Relaxed structures from a DFT study of Pd on Al's site in AlSb (F-43m)

They can include metastable forms and reference structures, such as a clean host or a free molecule. Learned potentials proposed many of the starting structures, and made any amorphous part.

A periodic cell (Al26PdSb27, charge -1, net moment 2 μB), relaxed in HSE06:
54
Lattice="9.2372 0 -9.2372 0 9.2372 -9.2372 9.2372 9.2372 0" pbc="T T T"
Al 12.3 12.267 -18.416
Sb 16.981 17.015 -16.988
Sb 10.81 10.68 -16.893
Sb 13.861 13.865 -16.945
Al 9.218 6.209 -15.415
Al 12.35 9.242 -15.36
Al 9.294 12.269 -15.405
Al 15.395 12.33 -15.394
Al 12.317 15.385 -15.396
Sb 13.855 10.799 -13.856
Sb 10.768 13.866 -13.85
Sb 16.947 13.866 -13.86
Sb 13.859 16.928 -13.853
Sb 10.789 7.691 -13.841
Sb 7.704 10.787 -13.845
Al 6.165 6.15 -12.31
Al 12.293 6.125 -12.292
Al 9.243 9.234 -12.312
Al 6.169 12.329 -12.302
Al 12.317 12.331 -12.316
Al 18.427 12.267 -12.302
Sb 10.766 4.555 -10.763
Sb 7.709 7.689 -10.764
Sb 13.84 7.688 -10.786
Sb 16.894 10.668 -10.821
Sb 4.623 10.786 -10.769
Sb 10.775 10.789 -10.771
Sb 7.7 13.89 -10.775
Sb 13.853 13.866 -10.764
Sb 10.72 17.014 -10.736
Al 3.056 6.21 -9.255
Al 15.414 12.266 -9.282
Pd 9.237 0.118 -9.239
Al 9.238 6.119 -9.236
Al 15.415 6.203 -9.217
Al 6.16 9.234 -9.232
Al 12.315 9.232 -9.238
Al 9.237 12.341 -9.238
Sb 7.712 4.557 -7.706
Sb 4.633 7.69 -7.685
Sb 10.769 7.684 -7.704
Sb 7.702 10.79 -7.701
Sb 13.848 10.787 -7.699
Sb 10.773 13.89 -7.699
Al 6.17 0.014 -6.165
Al 3.072 3.1 -6.166
Al 6.178 6.123 -6.18
Al 9.233 9.232 -6.161
Sb 4.621 4.622 -4.611
Sb 7.686 7.687 -4.635
Sb 10.773 10.788 -4.63
Al 3.069 0.014 -3.071
Al 9.258 6.201 -3.064
Al 6.117 9.231 -3.12

A periodic cell (Al26PdSb27, net moment 3 μB), relaxed in HSE06:
54
Lattice="9.2372 0 -9.2372 0 9.2372 -9.2372 9.2372 9.2372 0" pbc="T T T"
Sb 10.715 10.733 -16.994
Sb 13.839 13.837 -16.933
Sb 16.928 16.939 -16.922
Al 9.238 6.161 -15.383
Al 12.294 9.256 -15.417
Al 15.389 12.31 -15.389
Sb 10.776 7.711 -13.857
Sb 13.853 10.765 -13.858
Sb 10.775 13.836 -13.873
Sb 13.854 16.908 -13.856
Sb 7.693 10.781 -13.841
Sb 16.932 13.839 -13.842
Al 6.171 6.153 -12.303
Al 12.324 6.18 -12.318
Al 9.239 9.239 -12.308
Al 15.415 9.259 -12.297
Al 12.321 12.31 -12.324
Sb 10.785 4.632 -10.783
Sb 7.702 7.702 -10.764
Sb 13.864 7.71 -10.772
Sb 4.631 10.786 -10.782
Sb 10.778 10.786 -10.774
Sb 13.87 13.838 -10.779
Sb 7.704 13.871 -10.771
Sb 10.786 16.94 -10.784
Sb 16.986 10.747 -10.726
Al 6.175 3.067 -9.217
Al 3.088 6.161 -9.236
Al 9.238 6.152 -9.236
Al 15.389 6.16 -9.233
Al 6.159 9.242 -9.232
Al 12.317 9.241 -9.237
Al 9.239 12.324 -9.236
Pd 9.229 18.4 -9.243
Sb 7.691 4.632 -7.688
Sb 4.615 7.709 -7.698
Sb 10.77 7.705 -7.706
Sb 7.7 10.787 -7.698
Sb 13.845 10.785 -7.688
Sb 10.772 13.872 -7.7
Al 3.079 3.104 -6.158
Al 9.221 3.059 -6.177
Al 12.302 6.151 -6.171
Al 9.236 9.241 -6.16
Al 6.149 0.018 -6.146
Al 6.156 6.18 -6.15
Sb 4.621 4.637 -4.616
Sb 7.703 7.71 -4.61
Sb 10.785 10.784 -4.631
Al 3.09 0.019 -3.087
Al 0.019 3.067 -3.063
Al 6.164 3.102 -3.075
Al 9.244 6.159 -3.086
Al 3.058 3.061 -0.014

A periodic cell (Al26PdSb27, net moment 1 μB), relaxed in HSE06:
54
Lattice="9.2372 0 -9.2372 0 9.2372 -9.2372 9.2372 9.2372 0" pbc="T T T"
Al 12.294 12.302 -18.409
Sb 17.021 16.925 -17.034
Sb 10.798 10.72 -16.879
Sb 13.865 13.883 -16.928
Al 12.34 9.271 -15.362
Al 9.298 12.316 -15.394
Al 15.397 12.33 -15.393
Sb 7.721 10.788 -13.86
Sb 16.931 13.875 -13.852
Sb 13.86 16.966 -13.85
Sb 10.793 7.705 -13.845
Sb 13.863 10.804 -13.847
Sb 10.794 13.884 -13.844
Al 12.299 6.136 -12.305
Al 6.156 6.176 -12.31
Al 9.24 9.234 -12.315
Al 12.321 12.329 -12.308
Al 18.451 12.302 -12.298
Sb 10.769 4.59 -10.755
Sb 7.7 7.706 -10.77
Sb 13.846 7.695 -10.795
Sb 16.925 10.669 -10.814
Sb 10.781 10.78 -10.777
Sb 7.679 13.824 -10.794
Sb 13.86 13.872 -10.769
Sb 4.599 10.782 -10.749
Sb 10.649 16.918 -10.726
Al 15.432 12.289 -9.26
Pd 9.261 0.071 -9.226
Al 3.057 6.18 -9.207
Al 9.236 6.153 -9.237
Al 6.153 9.233 -9.233
Al 12.321 9.232 -9.242
Al 9.236 12.314 -9.237
Sb 7.718 4.59 -7.703
Sb 4.613 7.709 -7.686
Sb 10.775 7.705 -7.702
Sb 7.692 10.781 -7.696
Sb 13.866 10.779 -7.713
Sb 10.787 13.836 -7.687
Al 6.218 0.044 -6.205
Al 3.096 3.07 -6.15
Al 6.158 6.137 -6.186
Al 0.036 6.169 -6.158
Al 12.323 6.183 -6.155
Al 9.232 9.234 -6.159
Sb 4.619 4.619 -4.619
Sb 7.674 7.693 -4.644
Sb 10.763 10.786 -4.621
Al 6.136 3.053 -3.09
Al 9.189 6.147 -3.099
Al 6.13 9.24 -3.115
Al 3.021 0.045 -3.029
Al 6.162 6.162 -0.037

A periodic cell (Al26PdSb27, charge +1), relaxed in DD-RSH-CAM:
54
Lattice="9.2372 0 -9.2372 0 9.2372 -9.2372 9.2372 9.2372 0" pbc="T T T"
Sb 16.992 17.073 -16.99
Sb 13.868 13.883 -16.94
Sb 10.877 10.57 -16.821
Al 9.264 6.237 -15.406
Al 9.299 12.253 -15.393
Sb 13.853 10.854 -13.857
Sb 16.938 13.882 -13.866
Sb 13.857 16.94 -13.854
Sb 10.803 7.679 -13.796
Sb 7.73 10.791 -13.813
Sb 10.774 13.886 -13.838
Al 6.168 6.174 -12.303
Al 9.251 9.225 -12.284
Al 6.177 12.341 -12.295
Al 12.298 12.345 -12.296
Sb 16.818 10.557 -10.906
Sb 7.722 7.676 -10.753
Sb 13.794 7.672 -10.8
Sb 10.768 10.8 -10.765
Sb 7.704 13.902 -10.772
Sb 13.85 13.878 -10.768
Sb 10.751 4.512 -10.749
Sb 4.658 10.788 -10.743
Sb 10.715 17.073 -10.724
Al 15.412 6.236 -9.261
Al 15.408 12.245 -9.27
Pd 9.228 0.228 -9.245
Al 9.239 6.097 -9.234
Al 3.062 6.239 -9.205
Al 6.19 9.223 -9.224
Al 12.284 9.222 -9.25
Al 3.07 12.248 -9.183
Al 9.236 12.352 -9.238
Sb 7.73 4.512 -7.717
Sb 4.678 7.679 -7.671
Sb 10.758 7.674 -7.714
Sb 7.708 10.8 -7.708
Sb 13.815 10.78 -7.722
Sb 10.769 13.899 -7.702
Al 6.186 6.064 -6.19
Al 12.311 6.17 -6.164
Al 9.223 9.223 -6.19
Al 6.176 12.345 -6.177
Al 12.299 12.343 -6.176
Al 6.156 0.115 -6.144
Al 3.191 9.169 -6.046
Sb 7.673 7.672 -4.679
Sb 10.752 10.782 -4.661
Sb 4.619 4.591 -4.617
Al 6.03 9.152 -3.207
Al 3.089 0.114 -3.084
Al 3.047 6.064 -3.05
Al 9.217 6.234 -3.067
Al 9.195 12.25 -3.077

A periodic cell (Al26PdSb27, charge -1), relaxed in DD-RSH-CAM:
54
Lattice="9.2372 0 -9.2372 0 9.2372 -9.2372 9.2372 9.2372 0" pbc="T T T"
Al 12.268 12.315 -18.398
Sb 10.715 10.739 -16.953
Sb 17.096 16.847 -17.033
Sb 13.852 13.887 -16.935
Al 6.275 9.24 -15.492
Al 12.281 9.315 -15.415
Al 9.303 12.334 -15.416
Al 15.372 12.333 -15.385
Sb 10.807 7.702 -13.862
Sb 7.733 10.786 -13.879
Sb 13.851 10.773 -13.86
Sb 10.793 13.886 -13.858
Sb 16.91 13.89 -13.857
Sb 13.853 17.013 -13.856
Al 6.142 6.2 -12.322
Al 12.324 6.161 -12.297
Al 9.253 9.231 -12.328
Al 15.424 9.316 -12.302
Al 6.132 12.262 -12.329
Al 12.333 12.332 -12.331
Al 18.41 12.347 -12.301
Sb 10.776 4.615 -10.77
Sb 7.698 7.72 -10.77
Sb 13.895 7.708 -10.791
Sb 10.794 10.781 -10.785
Sb 16.986 10.753 -10.775
Sb 7.677 13.8 -10.797
Sb 13.853 13.889 -10.782
Sb 4.574 10.779 -10.74
Sb 10.621 16.849 -10.671
Al 15.439 12.324 -9.311
Al 6.186 15.384 -9.253
Al 9.238 6.161 -9.237
Al 6.134 9.232 -9.22
Al 12.343 9.233 -9.25
Pd 18.46 9.239 -9.247
Al 9.239 12.3 -9.233
Al 12.292 15.384 -9.21
Sb 7.702 4.614 -7.701
Sb 4.586 7.706 -7.675
Sb 10.778 7.72 -7.703
Sb 7.682 10.781 -7.684
Sb 13.906 10.779 -7.732
Sb 10.805 13.796 -7.668
Al 6.159 6.159 -6.168
Al 12.33 6.194 -6.151
Al 0.041 6.124 -6.139
Al 9.226 9.233 -6.143
Al 12.351 12.259 -6.137
Sb 4.621 4.613 -4.615
Sb 7.673 7.705 -4.606
Sb 10.744 10.788 -4.589
Al 9.201 6.126 -3.092
Al 12.202 9.241 -2.978

A periodic cell (Al26PdSb27, charge -2, net moment 1 μB), relaxed in DD-RSH-CAM:
54
Lattice="9.2372 0 -9.2372 0 9.2372 -9.2372 9.2372 9.2372 0" pbc="T T T"
Al 12.268 12.287 -18.413
Al 15.413 15.395 -18.442
Sb 10.723 10.729 -16.978
Sb 13.84 13.852 -16.952
Sb 17.019 16.917 -17.02
Al 15.453 18.422 -15.465
Al 12.27 9.297 -15.438
Al 9.294 12.291 -15.438
Al 15.365 12.313 -15.388
Al 12.316 15.383 -15.395
Al 18.435 15.39 -15.419
Sb 10.771 7.693 -13.887
Sb 13.842 10.745 -13.868
Sb 7.696 10.777 -13.893
Sb 10.762 13.851 -13.87
Sb 16.925 13.856 -13.863
Sb 13.843 16.962 -13.866
Al 12.303 6.169 -12.311
Al 9.229 9.228 -12.343
Al 15.419 9.301 -12.295
Al 6.148 12.287 -12.323
Al 12.323 12.312 -12.344
Al 18.4 12.3 -12.299
Al 9.265 15.391 -12.305
Al 15.373 15.388 -12.335
Al 12.241 18.424 -12.262
Sb 10.771 4.596 -10.788
Sb 7.686 7.693 -10.785
Sb 13.882 7.695 -10.785
Sb 16.961 10.744 -10.763
Sb 4.576 10.776 -10.776
Sb 10.774 10.771 -10.789
Sb 7.681 13.85 -10.792
Sb 13.846 13.857 -10.781
Sb 10.679 16.92 -10.702
Pd 18.455 9.253 -9.253
Al 15.419 12.294 -9.315
Al 12.282 15.395 -9.277
Al 9.229 6.135 -9.245
Al 6.128 9.229 -9.243
Al 12.332 9.228 -9.247
Al 9.229 12.316 -9.244
Sb 7.685 4.596 -7.704
Sb 4.582 7.693 -7.703
Sb 10.77 7.697 -7.706
Sb 7.684 10.771 -7.699
Sb 13.883 10.775 -7.713
Sb 10.78 13.844 -7.692
Al 6.16 6.168 -6.174
Al 12.318 12.288 -6.16
Al 9.228 9.228 -6.144
Sb 4.614 4.62 -4.622
Sb 7.687 7.694 -4.596
Sb 10.762 10.779 -4.597

A periodic cell (Al26PdSb27, charge -3), relaxed in DD-RSH-CAM:
54
Lattice="9.2372 0 -9.2372 0 9.2372 -9.2372 9.2372 9.2372 0" pbc="T T T"
Al 12.263 12.253 -18.419
Al 15.42 15.424 -18.394
Sb 10.684 10.693 -17.027
Sb 13.833 13.827 -16.967
Sb 16.962 16.995 -16.982
Al 12.253 9.309 -15.458
Al 9.291 12.251 -15.449
Al 15.359 12.309 -15.381
Al 12.308 15.343 -15.401
Al 18.378 15.427 -15.438
Al 15.399 18.395 -15.416
Sb 10.761 7.695 -13.899
Sb 13.845 10.726 -13.866
Sb 7.672 10.775 -13.88
Sb 10.741 13.827 -13.878
Sb 16.941 13.833 -13.857
Sb 13.846 16.897 -13.864
Al 12.328 12.309 -12.354
Al 12.298 6.184 -12.309
Al 9.227 9.231 -12.346
Al 15.437 9.309 -12.271
Al 6.167 12.327 -12.306
Al 18.402 12.266 -12.286
Al 9.316 15.425 -12.289
Al 15.386 15.353 -12.326
Al 12.296 18.396 -12.311
Sb 10.777 4.589 -10.79
Sb 7.688 7.686 -10.786
Sb 13.88 7.698 -10.771
Sb 4.594 10.775 -10.799
Sb 10.77 10.776 -10.789
Sb 13.853 13.834 -10.772
Sb 7.698 13.898 -10.775
Sb 16.996 10.712 -10.715
Sb 10.729 16.996 -10.749
Al 15.423 12.267 -9.31
Al 12.274 15.428 -9.332
Al 9.228 6.121 -9.244
Al 6.13 9.231 -9.246
Al 12.329 9.236 -9.238
Al 9.232 12.337 -9.241
Sb 7.682 4.588 -7.697
Sb 4.577 7.695 -7.712
Sb 10.771 7.682 -7.703
Sb 7.686 10.777 -7.701
Sb 13.867 10.782 -7.687
Sb 10.766 13.902 -7.709
Al 6.166 6.185 -6.174
Al 12.298 12.332 -6.175
Al 9.236 9.234 -6.144
Sb 4.615 4.639 -4.622
Sb 7.702 7.7 -4.59
Sb 10.785 10.781 -4.606
Pd 9.218 9.202 -0.018

A periodic cell (Al26PdSb27, charge -1, net moment 2 μB), relaxed in DD-RSH-CAM:
54
Lattice="9.2372 0 -9.2372 0 9.2372 -9.2372 9.2372 9.2372 0" pbc="T T T"
Al 12.3 12.267 -18.416
Sb 16.981 17.015 -16.988
Sb 10.81 10.68 -16.893
Sb 13.861 13.865 -16.945
Al 9.218 6.209 -15.415
Al 12.35 9.242 -15.36
Al 9.294 12.269 -15.405
Al 15.395 12.33 -15.394
Al 12.317 15.385 -15.396
Sb 13.855 10.799 -13.856
Sb 10.768 13.866 -13.85
Sb 16.947 13.866 -13.86
Sb 13.859 16.928 -13.853
Sb 10.789 7.691 -13.841
Sb 7.704 10.787 -13.845
Al 6.165 6.15 -12.31
Al 12.293 6.125 -12.292
Al 9.243 9.234 -12.312
Al 6.169 12.329 -12.302
Al 12.317 12.331 -12.316
Al 18.427 12.267 -12.302
Sb 10.766 4.555 -10.763
Sb 7.709 7.689 -10.764
Sb 13.84 7.688 -10.786
Sb 16.894 10.668 -10.821
Sb 4.623 10.786 -10.769
Sb 10.775 10.789 -10.771
Sb 7.7 13.89 -10.775
Sb 13.853 13.866 -10.764
Sb 10.72 17.014 -10.736
Al 3.056 6.21 -9.255
Al 15.414 12.266 -9.282
Pd 9.237 0.118 -9.239
Al 9.238 6.119 -9.236
Al 15.415 6.203 -9.217
Al 6.16 9.234 -9.232
Al 12.315 9.232 -9.238
Al 9.237 12.341 -9.238
Sb 7.712 4.557 -7.706
Sb 4.633 7.69 -7.685
Sb 10.769 7.684 -7.704
Sb 7.702 10.79 -7.701
Sb 13.848 10.787 -7.699
Sb 10.773 13.89 -7.699
Al 6.17 0.014 -6.165
Al 3.072 3.1 -6.166
Al 6.178 6.123 -6.18
Al 9.233 9.232 -6.161
Sb 4.621 4.622 -4.611
Sb 7.686 7.687 -4.635
Sb 10.773 10.788 -4.63
Al 3.069 0.014 -3.071
Al 9.258 6.201 -3.064
Al 6.117 9.231 -3.12

A periodic cell (Al26PdSb27, net moment 3 μB), relaxed in DD-RSH-CAM:
54
Lattice="9.2372 0 -9.2372 0 9.2372 -9.2372 9.2372 9.2372 0" pbc="T T T"
Sb 10.715 10.733 -16.994
Sb 13.839 13.837 -16.933
Sb 16.928 16.939 -16.922
Al 9.238 6.161 -15.383
Al 12.294 9.256 -15.417
Al 15.389 12.31 -15.389
Sb 10.776 7.711 -13.857
Sb 13.853 10.765 -13.858
Sb 10.775 13.836 -13.873
Sb 13.854 16.908 -13.856
Sb 7.693 10.781 -13.841
Sb 16.932 13.839 -13.842
Al 6.171 6.153 -12.303
Al 12.324 6.18 -12.318
Al 9.239 9.239 -12.308
Al 15.415 9.259 -12.297
Al 12.321 12.31 -12.324
Sb 10.785 4.632 -10.783
Sb 7.702 7.702 -10.764
Sb 13.864 7.71 -10.772
Sb 4.631 10.786 -10.782
Sb 10.778 10.786 -10.774
Sb 13.87 13.838 -10.779
Sb 7.704 13.871 -10.771
Sb 10.786 16.94 -10.784
Sb 16.986 10.747 -10.726
Al 6.175 3.067 -9.217
Al 3.088 6.161 -9.236
Al 9.238 6.152 -9.236
Al 15.389 6.16 -9.233
Al 6.159 9.242 -9.232
Al 12.317 9.241 -9.237
Al 9.239 12.324 -9.236
Pd 9.229 18.4 -9.243
Sb 7.691 4.632 -7.688
Sb 4.615 7.709 -7.698
Sb 10.77 7.705 -7.706
Sb 7.7 10.787 -7.698
Sb 13.845 10.785 -7.688
Sb 10.772 13.872 -7.7
Al 3.079 3.104 -6.158
Al 9.221 3.059 -6.177
Al 12.302 6.151 -6.171
Al 9.236 9.241 -6.16
Al 6.149 0.018 -6.146
Al 6.156 6.18 -6.15
Sb 4.621 4.637 -4.616
Sb 7.703 7.71 -4.61
Sb 10.785 10.784 -4.631
Al 3.09 0.019 -3.087
Al 0.019 3.067 -3.063
Al 6.164 3.102 -3.075
Al 9.244 6.159 -3.086
Al 3.058 3.061 -0.014

A periodic cell (Al26PdSb27, net moment 1 μB), relaxed in DD-RSH-CAM:
54
Lattice="9.2372 0 -9.2372 0 9.2372 -9.2372 9.2372 9.2372 0" pbc="T T T"
Al 12.291 12.298 -18.407
Sb 17.016 16.927 -17.028
Sb 10.791 10.709 -16.886
Sb 13.863 13.882 -16.929
Al 12.34 9.273 -15.362
Al 9.3 12.313 -15.398
Al 15.397 12.332 -15.394
Sb 7.722 10.79 -13.859
Sb 16.932 13.875 -13.852
Sb 13.861 16.967 -13.852
Sb 10.794 7.705 -13.844
Sb 13.863 10.806 -13.848
Sb 10.794 13.883 -13.847
Al 12.299 6.136 -12.303
Al 6.157 6.178 -12.311
Al 9.241 9.234 -12.315
Al 12.321 12.331 -12.308
Al 18.447 12.3 -12.295
Sb 10.769 4.588 -10.755
Sb 7.701 7.706 -10.77
Sb 13.845 7.696 -10.795
Sb 16.927 10.664 -10.81
Sb 10.78 10.782 -10.777
Sb 7.68 13.827 -10.793
Sb 13.862 13.872 -10.769
Sb 4.6 10.783 -10.747
Sb 10.657 16.916 -10.731
Al 15.433 12.288 -9.263
Pd 9.257 0.054 -9.232
Al 3.059 6.181 -9.207
Al 9.236 6.152 -9.237
Al 6.154 9.233 -9.233
Al 12.32 9.233 -9.242
Al 9.236 12.316 -9.237
Sb 7.718 4.589 -7.703
Sb 4.614 7.71 -7.685
Sb 10.774 7.705 -7.703
Sb 7.693 10.782 -7.696
Sb 13.865 10.781 -7.714
Sb 10.787 13.838 -7.686
Al 6.217 0.048 -6.204
Al 6.159 6.137 -6.185
Al 0.035 6.172 -6.157
Al 12.324 6.184 -6.156
Al 9.232 9.234 -6.159
Al 3.095 3.071 -6.149
Sb 4.619 4.62 -4.617
Sb 7.674 7.694 -4.643
Sb 10.761 10.787 -4.62
Al 6.136 3.055 -3.088
Al 9.192 6.149 -3.1
Al 6.129 9.243 -3.115
Al 3.023 0.046 -3.029
Al 6.162 6.164 -0.036

A periodic cell (Al26PdSb27, charge -2, atomic moments summing to 0.6 μB), relaxed in r2SCAN+rVV10:
54
Lattice="9.2372 0 -9.2372 0 9.2372 -9.2372 9.2372 9.2372 0" pbc="T T T"
Al 15.414 15.407 -18.452
Al 12.274 12.278 -18.412
Sb 10.723 10.718 -16.972
Sb 13.851 13.851 -16.955
Sb 17.014 16.954 -17.037
Al 15.441 18.449 -15.464
Al 12.279 9.293 -15.436
Al 9.294 12.287 -15.433
Al 15.377 12.314 -15.388
Al 12.319 15.374 -15.402
Al 18.429 15.409 -15.438
Sb 10.769 7.692 -13.892
Sb 13.852 10.743 -13.868
Sb 7.694 10.782 -13.884
Sb 10.764 13.851 -13.872
Sb 16.943 13.851 -13.865
Sb 13.857 16.945 -13.876
Al 12.29 6.16 -12.313
Al 9.232 9.228 -12.345
Al 15.414 9.291 -12.289
Al 12.325 12.309 -12.348
Al 18.393 12.279 -12.281
Al 9.271 15.395 -12.301
Al 15.392 15.378 -12.339
Al 12.262 18.42 -12.267
Sb 10.769 4.581 -10.782
Sb 7.698 7.685 -10.787
Sb 13.862 7.692 -10.785
Sb 4.585 10.769 -10.771
Sb 10.769 10.776 -10.791
Sb 13.857 13.849 -10.792
Sb 7.679 13.854 -10.796
Sb 16.946 10.726 -10.739
Sb 10.699 16.91 -10.7
Al 15.408 12.292 -9.304
Al 12.301 15.389 -9.281
Al 9.229 6.122 -9.242
Al 6.141 9.223 -9.245
Al 12.315 9.227 -9.245
Al 9.23 12.324 -9.244
Sb 7.684 4.589 -7.697
Sb 4.591 7.693 -7.704
Sb 10.765 7.684 -7.704
Sb 7.689 10.77 -7.703
Sb 13.855 10.783 -7.711
Sb 10.782 13.853 -7.696
Al 6.163 6.169 -6.168
Al 9.229 9.226 -6.146
Al 12.298 12.295 -6.149
Sb 4.606 4.624 -4.626
Sb 7.694 7.695 -4.593
Sb 10.757 10.766 -4.585
Al 6.141 3.059 -3.085
Pd 0.012 0.029 -0.034
